Computed values

Task: estimate the GW (G₀W₀@PBE) result for YScAlN3 [P3m1] (-3% biaxial strain in the (0001) plane, other dimensions held).
Answer: theoretical band gap 0.8 eV

Q: What does LDA give for B2 RhAl [Pm-3m] (at 1.5 GPa)?
A: The density of states within about 0.2 eV of the Fermi level is 0.265 states/eV per atom and the mean Fermi velocity is 5.241 10⁵ m/s.

Task: estimate the PBEsol result for VZn3 [Pm-3m].
Answer: bulk modulus 135 GPa

Task: estimate the PBE result for HT-lithium cobalt oxide (under 5 GPa).
Answer: electron effective mass 1.58 electron masses

Task: estimate the r2SCAN result for rock salt lithium chloride.
Answer: electron effective mass 0.46 electron masses

Task: estimate the PET-MAD-S 1.6 (machine-learned potential) result for Li8OTe3 [Pm-3m, no. 221].
Answer: volume 19 Å³ per atom

Task: estimate the PBEsol result for CdS2Sn [R3m, no. 160] (at the lattice parameters of CdZnS2).
Answer: mean distance to the nearest neighbour 2.551 Å and mean distance from the Sn site to its 4 nearest neighbours 2.748 Å

Q: What does SevenNet-0 (machine-learned potential) give for AuBaAs [P-6m2]?
A: The elastic constant C44 is 14.98 GPa, the Poisson's ratio (Hill average) is 0.337, the longitudinal speed of sound in a polycrystal is 2.973 km/s, the transverse speed of sound in a polycrystal is 1.475 km/s and the elastic Debye temperature is 161.5 K.

Q: What does HSE06+D3(BJ) give for wurtzite zinc telluride [P63mc, no. 186]?
A: The theoretical band gap is 2.3 eV.
Experiment gives ZnTe (P63mc) a band gap of 2.3 eV (nanostructure, micro-photoluminescence of single nanowires at room temperature).

Task: estimate the LDA result for potassium telluride (K2Te) [Fm-3m, no. 225].
Answer: volume 41 Å³ per atom
As measured, it has a volume of 46.50 Å³/atom (diffraction).

Task: estimate the PBE result for hcp Re [P63/mmc] (remark: without LO-TO splitting).
Answer: highest zone-center phonon 112 cm⁻¹

Task: estimate the PBE result for L12 Pd3Ti.
Answer: volume 15 Å³ per atom
In the lab, Pd3Ti (Pm-3m) shows a volume of 13.94 Å³/atom (diffraction).